First-principles data

* cubic Al2 C1 Nb3 (P4132, No. 213), Al-site Ni (Ni_{Al}), 1 in 8: r2SCAN substitution energy 0.13 eV
* tetragonal Ag4 O5 Te1 (I4/m, No. 87): PBEsol density of states within about 0.2 eV of the Fermi level 0.255 states/eV per atom, shear modulus (Hill average) 37.87 GPa, Young's modulus (Hill average) 100.2 GPa, elastic constant C11 126.7 GPa, elastic constant C12 57.18 GPa, elastic constant C13 71.74 GPa
* monoclinic As3 Sr2 Zn2 (C2/m, No. 12), Zn-site Ag (Ag_{Zn}) (site 1 of 2), 1 in 12: r2SCAN substitution energy 0.77 eV
* tetragonal Au1 Rh2 Y2 (P4/mbm, No. 127): OFR2 density of states within about 0.2 eV of the Fermi level 0.569 states/eV per atom
* Sc3Cu (Pnma), Ni substituting for Cu, 1 in 8: r2SCAN lattice constant a 6.253 Å, lattice constant b 8.817 Å, lattice constant c 6.058 Å, mean distance from the doped site to its 8 nearest neighbours 2.758 Å, change in volume per atom -0.126 %
* orthorhombic Ge1 O3 Zn1 (Pnma, No. 62), O-site P (P_{O}) (4-fold site), 1 in 24: SevenNet-l3i5 (machine-learned potential) substitution energy 4.61 eV
* tetragonal Ag1 Cd2 Ga1 Se4 (I-42m, No. 121), (100) face, 6.0 Å film: HSE06 computed band gap 2.07 eV; vs measured: bulk Ag1 Cd2 Ga1 Se4 (Pmn21): band gap = 1.7 eV (293 K, optical absorption edge)
* CeCoSi (P4/nmm), neutral Ce-on-Co antisite, 24-atom cell, from the pure elements: PBEsol formation energy 2.99 eV
* orthorhombic Al1 B1 Ta1 (Cmcm, No. 63): r2SCAN volume 12.4 Å³/atom
* monoclinic Co1 Cu4 Ni1 (Cm, No. 8), (010) face, 4.9 Å film: r2SCAN density of states within about 0.2 eV of the Fermi level 0.530 states/eV per atom, spin polarisation near the Fermi level -37.42 %, largest spin moment on one atom 2.087 μB
* cubic Ca3 Ge4 Ir4 (I-43m, No. 217), neutral missing Ca atom (v_{Ca}), 33-atom cell: r2SCAN mean outward shift of the defect site's first shell of neighbours -0.033 Å, largest shift of a host atom 0.451 Å
* Ca2 O3 Sc1, (001) surface slab, about 10 Å thick ({110} on the underlying cubic axes), with Sr for the outermost Ca: PBEsol computed band gap 0.00 eV
* orthorhombic Au6 Mg1 Zn5 (Immm, No. 71), (001) face, 13.1 Å film: PBEsol density of states within about 0.2 eV of the Fermi level 0.273 states/eV per atom
* Cd2SeTe (Pmc21), Sb substituting for Se, 1 in 8: GW (G0W0@r2SCAN) computed widest gap near the Fermi level 0.526 eV
* hexagonal Co1 Pt2 (P-62m, No. 189), Pt-site Cu (Cu_{Pt}) (12-fold site), 1 in 18: PBEsol density of states within about 0.4 eV of the Fermi level 1.158 states/eV per atom, net spin moment of the cell 24.25 μB, largest spin moment on one atom 2.043 μB
* Pt4SSe2Te5 (P3m1), neutral Se vacancy (site 2 of 2), 36-atom cell, from the pure elements: SevenNet-0 (machine-learned potential) (remark: doubtful: it includes the strain energy of another functional's geometry) formation energy 0.59 eV
* monoclinic As1 Ga3 P1 Sb1 (P21, No. 4): r2SCAN lattice constant a 4.048 Å, lattice constant b 6.679 Å, lattice constant c 10.72 Å
* rhombohedral Ba2 La1 O6 Ta1 (R-3, No. 148), Ta-site Pd (Pd_{Ta}), 1 in 4: PBEsol substitution energy 9.97 eV
* orthorhombic Sc2 Si1 Zr6 (Immm, No. 71): HSE06 volume 21.9 Å³/atom
* Zr5Ge3N (P63/mcm), Hf substituting for Zr (8-fold site), 10% Hf: MS0 density of states within about 0.4 eV of the Fermi level 0.431 states/eV per atom
* monoclinic Co1 Ni1 Sn1 Y2 (Pm, No. 6): r2SCAN volume 20.1 Å³/atom
* tetragonal Ag1 Ti2 Zr3 (P4/mmm, No. 123): PBEsol volume 19.4 Å³/atom
* tetragonal Co1 Ga4 Rh3 (P4/mmm, No. 123), (110) face, 4.2 Å film: r2SCAN work function 4.79 eV
* trigonal Ba1 O6 Ru2 (P-31m, No. 162): LDA (remark: doubtful: it includes the strain energy of another functional's geometry) formation energy -1.76 eV/atom
* cubic Cu4 Mg1 Sc1 (F-43m, No. 216): PBEsol bulk modulus 116 GPa
* TiNbZn2 (P4/mmm): r2SCAN density of states within about 0.4 eV of the Fermi level 0.641 states/eV per atom
* orthorhombic Al2 Co1 Pt6 (Fmmm, No. 69): PBEsol volume 14.1 Å³/atom
* BaSrCaFeO6 (F-43m), neutral H interstitial, 30-atom cell: r2SCAN largest shift of a host atom 0.467 Å
* tetragonal Gd1 Mn2 Si2 (I4/mmm, No. 139), (100) face, 5.8 Å film: PBEsol mean distance to the nearest neighbour 2.441 Å, distance between the film's outermost nuclei 3.841 Å, shortest distance between two atoms 2.289 Å
* TiMo3S2Te6 (Pm): r2SCAN+rVV10 density of states within about 0.4 eV of the Fermi level 0.359 states/eV per atom
* tetragonal C5 Hf1 Ti4 (I4/m, No. 87), (100) face, 10.3 Å film: HSE06 (remark: doubtful: it includes the strain energy of another functional's geometry) surface energy 2.58 J/m2
* monoclinic Al1 O4 Ru1 (P21/c, No. 14), O-site N (N_{O}) (next to 2 Al and 1 Ru), 1 in 24: MACE-MPA-0 (machine-learned potential) substitution energy 3.94 eV